First-principles data

Within rev-vdW-DF2, a sheet of alpha-GeSe (Pnma) (4 layers) is found to have a calculated E_g of 0.8 eV. As measured, GeSe (Pnma) has a band gap of 1.26 eV (nanostructure, 4 layers, diffuse reflectance).

Mn substituting for Fe in FeCoNi2B4 (Pm) (1 in 4) was studied in DFT-PBE (remark: doubtful: it includes the strain energy of another functional's geometry), where its energy of substitution equals -0.1 eV.

Within DFT-PBE, Cd2ZnS3 (P3m1, No. 156) is found to have an a-axis lattice constant of 4.063 Å, a cell parameter along the c axis of 10.04 Å, a density ρ of 4.472 g/cm³, an average nearest-neighbor distance of 2.456 Å and a minimum atomic pair distance r_min of 2.348 Å.

A free-standing 2D crystal of CdCl2-type CoCl2 (R-3m, No. 166) (1L) was studied in PBEsol0, where its maximum atom-resolved spin moment equals 2.682 μB.

TlBiSeTe (R3m) was studied in DFT-PBEsol, where its calculated E_g equals 0.2 eV.

A substitutional C impurity at the N site (next to 3 Mg and 2 Sn) in MgSnN2 (P-6m2, No. 187) (1 in every 16 substituted) was studied in revPBE (remark: doubtful: it includes the strain energy of another functional's geometry), where its energy of substitution equals 3.6 eV.

Within DFT-HSE06, ordered Hf0.25Zr0.75O2 (Amm2, No. 38) is found to have a calculated largest eigenvalue gap in the neighborhood of the Fermi level of 5.772 eV and a calculated energy gap between occupied and unoccupied states of 5.772 eV.

Within PET-OMat-S (machine-learned potential), a substitutional Al impurity at the Si site (site 1 of 2) in Pd6GeSi2 (P3, No. 143) (1 in every 6 substituted) is found to have an energy of substitution of -0.4 eV.

ordered Ge1.5Si1.5N4 (Pm, No. 6) was studied in DFT-HSE06, where its calculated largest eigenvalue gap in the neighborhood of the Fermi level equals 4.643 eV and its calculated energy gap between occupied and unoccupied states equals 4.643 eV.

Within DFT-PBEsol, a (11-20)-oriented surface of ZrTiC (R3m, No. 160) (slab thickness = 6.4 Å) is found to have an average nearest-neighbor distance of 2.079 Å, a height difference between the highest and lowest nuclei in the film of 4.950 Å and a minimum atomic pair distance r_min of 1.995 Å.

Within LAK, a substitutional P impurity at the S site (site 1 of 5) in Sn3S5Se (P3m1, No. 156) (1 in every 20 substituted) is found to have a total magnetic moment per cell of 1 μB and a maximum atom-resolved spin moment of 0.292 μB.

brucite (MgH2O2) was studied in rev-vdW-DF2, where its ΔH_f equals -1.9 eV per atom. In experiments on it, the formation enthalpy is -924.3 kJ/mol (at 298 K).